Within BEEF-vdW, ordered Hf₀.₅Zr₀.₂₅Ti₀.₂₅SSe (space group C2/m) is found to have an average volume per atom of 25.2 Å³ per atom.
AgNi₂Cr (space group P4/mmm) (pressure: 10 GPa) was studied in PBEsol, where its average volume per atom equals 11.6 Å³ per atom.
Within AM05, Cd4SnS5 (space group I4/mmm) is found to have an average volume per atom of 20.6 Å³ per atom.
Within MACE-MPA-0 (machine-learned potential), GaAsO₄ (space group C222₁) is found to have an average volume per atom of 17.0 Å³ per atom. As measured, GaAsO4 (P3121) has a volume of 13.63 Å³/atom (293 K, diffraction).